According to r²SCAN, rhombohedral C2 O2 W3 in R-3m, No. 166 has an atomic volume of 11.1 Å³ per atom.

According to PBEsol, tetragonal Ag1 Bi2 O6 in P4$_2$/mnm, No. 136 has a ΔE$_f$ of -0.64 eV/atom.

At the r²SCAN+rVV10 level, trigonal Ir2 Si1 in P-3m1, No. 164 shows a compression modulus of 295 GPa.

According to HSE06, orthorhombic Ge2 S1 Se1 in Pmc2$_1$, No. 26 has a calculated band gap E$_g$ of 1.59 eV. When Ge2 S1 Se1 (alloy, Pnma) is measured, the band gap is 1.38 eV (polarised absorption and photoreflectance).

At the r²SCAN+U+rVV10 level, monoclinic Co1 Na1 Ni2 O6 in P2/m, No. 10 shows a crystallographic density D$_x$ of 4.53 g cm⁻³ and an energy relative to competing phases of 41 meV atom⁻¹.

According to r²SCAN, monoclinic Al3 Ga1 Os2 in C2, No. 5 has a compression modulus of 206 GPa.

At the HSE06 with spin-orbit coupling where it matters, at 300 K level, monoclinic Al2 Ge1 Mg2 Te3 in P2$_1$, No. 4 (carriers: holes) shows a valence-band DOS effective mass m$_d$* from HSE06 of 1.39 m0.

According to r²SCAN, the (110) surface of Ni2ZrSn in Fm-3m (no spin) has an E$_{vac}$ − E$_F$ of 4.04 eV.

At the DD-r²SCANH with spin-orbit coupling level, tetragonal Ba3 Ge2 Si2 Te1 in I-42m, No. 121 shows a calculated band gap E$_g$ of 1.25 eV.

According to r²SCAN+rVV10, MgCd2BeTe4 in I-4 has an atomic volume of 30.8 Å³ per atom.

At the r²SCAN+rVV10 level, hexagonal Ba2 C6 Pt1 Zn1 in P-6m2, No. 187 shows a compression modulus of 113 GPa.

At the r²SCAN level, PbMgTeO6 in P42nm shows an atomic volume of 12.0 Å³ per atom.

According to r²SCAN, MAB phase Mn2AlB2 in Cmmm has a ΔE$_f$ of -0.40 eV/atom.

At the r²SCAN level, orthorhombic N3 V1 Zn2 in Cmc2$_1$, No. 36 shows a compression modulus of 171 GPa.

According to r²SCAN+rVV10, skutterudite IrSb$_3$ has an atomic volume of 25.1 Å³ per atom. Experiment gives IrSb3 (Im-3) a volume of 24.73 Å³/atom (diffraction).

According to r²SCAN, monoclinic Gd1 Hf1 O6 Ta1 in P2$_1$/c, No. 14 has a ΔE$_f$ of -3.58 eV/atom.